1. Zr2TaB6 (P6/mmm), spin-orbit: if heavy: the bands' velocities (r2SCAN, with PBEsol's spin-orbit correction) plasma energy in r2SCAN, with any correction for spin-orbit coupling 6.55 eV
2. CaBi2O4 (P-1): DFT (r2SCAN) bulk modulus 30 GPa
3. ThIrSb (Pnma): hybrid DFT (HSE06) theoretical band gap 0.00 eV
4. lithium aluminate (P-4m2): DFT (r2SCAN) volume 9.8 Å³ per atom [lab value: LiAlO2 (P41212): volume 10.43 Å³/atom (345 K, diffraction)]
5. PbVO3 (Imma): r2SCAN+DMFT at 600 K with no U on the anions, paramagnetic, at long wavelengths long-wave refractive index by DMFT 2.61
6. ordered Ga0.75Al1.25O3 (Pm), temperature: 300: Boltzmann equation in r2SCAN mean lattice thermal conductivity at 300 K by the Boltzmann equation in r2SCAN 21.51 W/(m K), lattice thermal conductivity in r2SCAN at 300 K in the worst direction 13.7 W/(m K), ratio of the best direction's lattice thermal conductivity to the worst's at 300 K by the Boltzmann equation in r2SCAN 2.33, mean width of the phonons, as a share of their frequency, at 300 K by the Boltzmann equation in r2SCAN 0.88 %, share of the lattice thermal conductivity that is tunnelling between modes at 300 K by the Boltzmann equation in r2SCAN 2.20 %
7. alpha-beryllium sulfate: r2SCAN+rVV10 shear modulus 38 GPa, Young's modulus 86 GPa
8. ZrTiN2 (R-3m), spin-orbit: if heavy: anisotropic Eliashberg theory in r2SCAN superconducting temperature by anisotropic Eliashberg theory in r2SCAN, with any correction for spin-orbit coupling 13.0 K
9. DyFe2B6 (Immm): DFT (r2SCAN) bulk modulus 216 GPa
10. LuZrHgTl5 (P4/mmm): DFT (r2SCAN) formation energy -0.09 eV per atom
11. Ba4Sr3LaPt2 (C2), (0 1 0) surface: DFT (r2SCAN) surface energy 0.33 J/m²
12. Al2Si2O7 (C2/c): hybrid DFT (HSE06) theoretical least direct gap 7.19 eV
13. Sm3Bi4 (P4/nmm): isotropic Eliashberg theory in r2SCAN superconducting temperature by isotropic Eliashberg theory in r2SCAN 5.4 K
14. SnGeSeS (R3m): phonons at Γ and the response to a field (r2SCAN+rVV10) static permittivity, as AMSET was given it 23.5, polar phonon's effective energy 30 meV
15. BeBPS (R3m), temperature: 300: Boltzmann equation in the hybrid HSE06 mean lattice thermal conductivity at 300 K by the Boltzmann equation in HSE06 236.15 W/(m K), lattice thermal conductivity in HSE06 at 300 K in the worst direction 195.0 W/(m K), ratio of the best direction's lattice thermal conductivity to the worst's at 300 K by the Boltzmann equation in HSE06 1.31, mean width of the phonons, as a share of their frequency, at 300 K by the Boltzmann equation in HSE06 0.20 %, share of the lattice thermal conductivity that is tunnelling between modes at 300 K by the Boltzmann equation in HSE06 0.05 %
16. Li4RhAu6Ge6 (Im-3m): DFT (r2SCAN) formation energy -0.30 eV per atom
17. K2US4 (I4/mmm): r2SCAN with independent particles and HSE06's gap, at long wavelengths long-wave birefringence by independent particles 0.236, long-wave refractive index by independent particles 2.57
18. orthorhombic tungsten dioxide: hybrid DFT (HSE06) theoretical least direct gap 1.67 eV, density 11.06 g/cm³ [lab value: WO2 (monoclinic, P21/c): density 10.8 g/cm³ (298 K)]
19. CuOsF6 (P-1): r2SCAN+U density 6.06 g/cm³, energy above competing phases 24 meV/atom
20. Tl5VO5 (P1): DFT (r2SCAN) electronic permittivity by r2SCAN 6.61
21. HfTeSe (P3m1): DFT (r2SCAN) net magnetic moment 0.00 μB per atom
22. MgTiB4 (Pmmm), (0 0 1) surface: DFT (r2SCAN) work function 3.80 eV
23. Ca2CdAs2 (Cmc2_1), carriers: electrons, per-atom: 0.05: DFT-PBEsol superconducting temperature with 0.05 electrons per atom 1.2 K, superconducting temperature by anisotropic theory with 0.05 electrons per atom 1.5 K, electron-phonon coupling λ with 0.05 electrons per atom 0.49, logarithmic mean energy of the phonons that couple with 0.05 electrons per atom 10.8 meV
24. Sc3SiB5 (P-62m): r2SCAN+rVV10 formation energy -0.85 eV per atom
25. TaSiAs (P4/nmm): r2SCAN, from the Fermi surface mean plasma frequency 2.75 eV
26. CsNaSb (C2/m): hybrid DFT (HSE06) theoretical band gap 0.33 eV
27. La3Bi2ThHO3 (Pmm2), temperature: 300: DFT (r2SCAN) lattice thermal conductivity in its best direction at 300 K by the Boltzmann equation in r2SCAN 6.10 W/(m K), mean lattice thermal conductivity with one isotope of each element at 300 K by the Boltzmann equation in r2SCAN 4.75 W/(m K), share of the heat-carrying phonons' scattering that is by four-phonon collisions at 300 K by the Boltzmann equation in r2SCAN 8.0 %, free path beyond which half of the heat is carried at 300 K by the Boltzmann equation in r2SCAN 25.5 nm, lattice thermal conductivity along a at 300 K by the Boltzmann equation in r2SCAN 6.10 W/(m K), lattice thermal conductivity along b at 300 K by the Boltzmann equation in r2SCAN 5.95 W/(m K)
28. Mg4Ga2SiB2 (P-6m2): DFT (r2SCAN) width of the hyperbolic range of photon energy 0.03 eV, chroma C* 7, lightness L* 86, redness a* 3, yellowness b* -7, least plasma energy over polarisations 4.97 eV
29. In16O17 (Cm), temperature: 300: DFT (r2SCAN) lattice thermal conductivity in its best direction at 300 K by the Boltzmann equation in r2SCAN 3.23 W/(m K), mean lattice thermal conductivity with one isotope of each element at 300 K by the Boltzmann equation in r2SCAN 2.44 W/(m K), share of the heat-carrying phonons' scattering that is by four-phonon collisions at 300 K by the Boltzmann equation in r2SCAN 35.6 %, free path beyond which half of the heat is carried at 300 K by the Boltzmann equation in r2SCAN 9.1 nm, lattice thermal conductivity along a at 300 K by the Boltzmann equation in r2SCAN 2.99 W/(m K), lattice thermal conductivity along b at 300 K by the Boltzmann equation in r2SCAN 1.09 W/(m K)
30. AlB2-type BaGa2 (P6/mmm), (0001) surface: r2SCAN+rVV10 surface energy 0.98 J/m²
31. C4H4BBr (P2_12_12): G0W0 with the Bethe-Salpeter equation (from r2SCAN) theoretical optical gap by G0W0 and the Bethe-Salpeter equation 2.07 eV, energy of the lowest direct exciton by G0W0 and the Bethe-Salpeter equation 2.12 eV, theoretical binding energy of the exciton that the optical gap counts 2.16 eV
32. LiPd4O5 (P2/m): isotropic Eliashberg theory in PBEsol superconducting temperature by isotropic Eliashberg theory 0.0 K